PET-MAD-S 1.6 (machine-learned potential) gives Mg₂Y₃Ag in P4/mmm, no. 123 a ΔH_f of -0.2 eV/atom.
MACE-MPA-0 (machine-learned potential) gives magnesium selenate in I4̄, no. 82 a G_H of 8.02 GPa, a Young's modulus E in the Hill approximation of 20.25 GPa, a C11 of 28.69 GPa, a C12 of 0.11 GPa, a C13 of 11.39 GPa and a C33 of 26.91 GPa.
PET-MAD-S 1.6 (machine-learned potential) predicts that ordered Mg₀.₃Zn₀.₁Cd₀.₆S₀.₂Te₀.₈ in P1, no. 1 has a G_H of 14.81 GPa, a Young's modulus E in the Hill approximation of 39.66 GPa, a largest normal-mode wavenumber at the simulation cell's Brillouin-zone center of 333.7 cm^-1, a mixing enthalpy with respect to Imm2 Mg₂Cd₃STe₄ and Imm2 Zn₂Cd₃STe₄ of 0.842 meV atom⁻¹, a ν_VRH of 0.339 and a polycrystalline longitudinal sound velocity of 3.494 km/s.
HSE06 predicts that Ba2Au3Zn4Sn in P-4m2 has a near-Fermi-level density of states (DOS, window half-width ≈ 0.4 eV) of 0.412 states/eV per atom.
r2SCAN gives Ti₂Ru₄PtAl₃ in R3m, no. 160 a near-Fermi-level density of states (DOS, window half-width ≈ 0.2 eV) of 0.334 states/eV per atom.
MACE-MPA-0 (machine-learned potential) gives SrLa₂P in R3m, no. 160 a cell volume per atom of 39 A^3/atom.
optB88-vdW gives a neutral palladium vacancy (V_Pd) (next to 7 Ga, 1 Hf and 6 Pd) in HfPd₃Ga₂ in P3̄m1, no. 164 (supercell size: 36 atoms) a near-Fermi-level density of states (DOS, window half-width ≈ 0.4 eV) of 0.468 states/eV per atom.
r²SCAN+D3(BJ)-ATM predicts that silicon replacing selenium (Si_Se) in cinnabar-type mercuric selenide (8.33% Si substitution) has a calculated largest E_g near the Fermi energy of 0.441 eV and a calculated HOMO-LUMO energy gap ΔE_HL of 0.271 eV. Experimentally, undoped HgSe (F-43m) has a band gap of 0.0 eV (zero-gap material).
HSE06 predicts that silver replacing platinum (Ag_Pt) in LaPtAs in P6₃/mmc, no. 194 (1/8 substitution) has a near-Fermi-level density of states (DOS, window half-width ≈ 0.4 eV) of 0.376 states/eV per atom.
r2SCAN gives tin replacing antimony (Sn_Sb) in Zr₅Ga₂Sb in Fmmm, no. 69 (1/4 substitution) a substitution energy E_sub of 0.8 eV.
r²SCAN+D3(BJ) gives indium replacing tin (In_Sn) (site 2 of 2) in ZrTaSn₂S₈ in P2/m, no. 10 (1/4 substitution) a lattice constant a of 6.254 Å, a unit-cell edge length b of 3.592 Å, a c lattice constant of 11.51 Å, a mean dopant–neighbour distance over the 6 closest atoms of 2.584 Å and a lattice volume change on a per-atom basis of -1.324 %.
r2SCAN gives the (100) surface of SrRuGe₃ in I4mm, no. 107 (film thickness 6.6 Å) a near-Fermi-level density of states (DOS, window half-width ≈ 0.2 eV) of 0.542 states/eV per atom.
PBEsol gives ZrSc2Ir6Co3 in C2/m a magnetization M of 0.1 Bohr magnetons per atom.
rev-vdW-DF2 predicts that ordered In₀.₇₅Ga₀.₂₅Te₀.₂₅Se₀.₅S₀.₂₅ in Pm, no. 6 has a cell volume per atom of 29 A^3/atom.
r2SCAN gives oxygen replacing nitrogen (O_N) in α-Zr₂N₂S (1/12 substitution) a calculated largest E_g near the Fermi energy of 1.047 eV and a calculated HOMO-LUMO energy gap ΔE_HL of 0.000 eV. In the lab, Zr2N2S (P63/mmc) shows an optical gap of 2.9 eV (film, nanostructure, 99 nm, ellipsometry).
r2SCAN predicts that the (110) surface of HfTi4C2N3 in I4mm (8.6 Å film) has a near-Fermi-level density of states (DOS, window half-width ≈ 0.2 eV) of 0.310 states/eV per atom.